Calculated properties

rhombohedral Ba1 Li4 Te3 (R-3m) by DFT-r2SCAN => mean atomic volume 28.5 Å3/atom
orthorhombic N5 Nb1 Si1 Y2 (Ima2) by DFT-r2SCAN => mean atomic volume 12.5 Å3/atom
UTi2N2 (P-3m1) by DFT-r2SCAN => mean atomic volume 13.2 Å3/atom
tetragonal B4 Re1 Ta5 (P4/m) by DFT-PBE => mean atomic volume 12.4 Å3/atom
hexagonal Cu1 Gd1 Mg1 (P-62m) by DFT-r2SCAN => mean atomic volume 21.7 Å3/atom
ScFeGe (P-62m) by DFT-r2SCAN => mean atomic volume 16.4 Å3/atom
tetragonal Bi2 I1 Nd1 O4 (P4/mmm) by DFT-PBE => mean atomic volume 19.8 Å3/atom [measured: volume 18.84 Å³/atom (diffraction)]
RbCaI3 (Pnma) by DFT-PBE => mean atomic volume 44.1 Å3/atom
tetragonal Ba1 Mn1 S5 Y2 (I4/mcm) by DFT-r2SCAN => mean atomic volume 22.6 Å3/atom
Cs3YBr6 (P21/c) by DFT-r2SCAN => mean atomic volume 44.3 Å3/atom
orthorhombic B8 Ce1 Y1 (Cmmm) by DFT-r2SCAN => mean atomic volume 10.3 Å3/atom
rhombohedral B2 Ba2 Ir3 (R-3m), no spin by DFT-r2SCAN => mean atomic volume 18.1 Å3/atom
cubic Al1 Lu3 O1 (Pm-3m) by DFT-PBE => mean atomic volume 19.6 Å3/atom
Pa2OsSe (R-3m) by DFT-r2SCAN => mean atomic volume 24.0 Å3/atom
LaPtCd2 (Cmcm) by DFT-r2SCAN => mean atomic volume 23.3 Å3/atom
orthorhombic B4 Be1 Cr4 (Immm) by DFT-PBE => mean atomic volume 8.4 Å3/atom
hexagonal Al1 Li1 Si2 Y2 (P-62m) by DFT-r2SCAN => mean atomic volume 19.9 Å3/atom
tetragonal Bi4 Cl1 O8 Ta1 (P4/mmm) by DFT-r2SCAN => mean atomic volume 15.1 Å3/atom [measured: Bi4 Cl1 O8 Ta1 (Pna21): volume 15.40 Å³/atom (diffraction)]
cubic Cl6 Cs2 Lu1 Rb1 (Fm-3m) by r2SCAN0 => mean atomic volume 36.3 Å3/atom
CsCrO2 (R-3m) by r2SCAN+U => mean atomic volume 14.6 Å3/atom
tetragonal Ge2 Ho1 Ru4 V1 (I41/amd), no spin by DFT-PBE => mean atomic volume 14.9 Å3/atom
tetragonal Bi2 Cl3 O4 Tl3 (P4/mmm) by r2SCAN+rVV10 => mean atomic volume 20.2 Å3/atom
Cs2Rb2RuO4 (C2/m) by DFT-r2SCAN => mean atomic volume 22.8 Å3/atom
Re2FeCoB2 (Pmc21), no spin by DFT-r2SCAN => mean atomic volume 9.8 Å3/atom
tetragonal Cl1 Co1 O4 Sr3 (P4mm) by r2SCAN+U => mean atomic volume 17.4 Å3/atom
hexagonal C2 Ta1 Ti2 Zn1 (P63/mmc) by DFT-r2SCAN => mean atomic volume 12.9 Å3/atom
α-Hg2MoO4 by DFT-r2SCAN => mean atomic volume 16.4 Å3/atom
CsGaBr3 (Fm-3m) by rev-vdW-DF2 => mean atomic volume 33.1 Å3/atom
Zr6O (P-31m) by DFT-r2SCAN => mean atomic volume 20.5 Å3/atom
tetragonal Be1 Si2 Ti1 (I4/mmm) by DFT-r2SCAN => mean atomic volume 13.0 Å3/atom
monoclinic Be1 O6 P2 (C2/c) by r2SCAN+rVV10 => mean atomic volume 13.6 Å3/atom [measured: Be1 O6 P2 (P21/c): volume 11.51 Å³/atom (diffraction)]
monoclinic Bi1 Se3 W1 (P21) by DFT-PBE => mean atomic volume 27.9 Å3/atom